When Ga3AsP2O12 [C2] (biaxially strained by +0.8% in the (100) plane) is calculated with DFT-PBEsol (remark: without LO-TO splitting), the top optical phonon is 1155 cm-1.

We ran PET-MAD-S 1.6+D3(BJ) (machine-learned potential) on ScSbSe2Te [R3m] (remark: without LO-TO splitting) and found that its top optical phonon is 257 cm-1.

When wurtzite zinc oxide is calculated with PBE+U (remark: without LO-TO splitting), the top optical phonon is 517 cm-1. As measured, it has a highest zone-centre phonon of 552 cm⁻¹ (the silent B1 mode, at 10 K, by inelastic neutron scattering, on a single crystal).

When ordered Al0.4Sc0.6N [Immm] is calculated with PET-OMAD-S (machine-learned potential) (remark: without LO-TO splitting), the top optical phonon is 700 cm-1.

We ran PET-MAD-S 1.6 (machine-learned potential) on SrBF4I [F-43m] (remark: without LO-TO splitting) and found that its top optical phonon is 1007 cm-1.

When In4GaBAs6 [Cm] is calculated with PET-OMAD-S (machine-learned potential) (remark: without LO-TO splitting), the top optical phonon is 525 cm-1.

When ZnCdMg2S4 [P4mm] is calculated with DFT-PBE (remark: without LO-TO splitting), the top optical phonon is 301 cm-1.

We ran MACE-MPA-0 (machine-learned potential) on Al2GaP2Sb [P3m1] (remark: without LO-TO splitting) and found that its top optical phonon is 437 cm-1.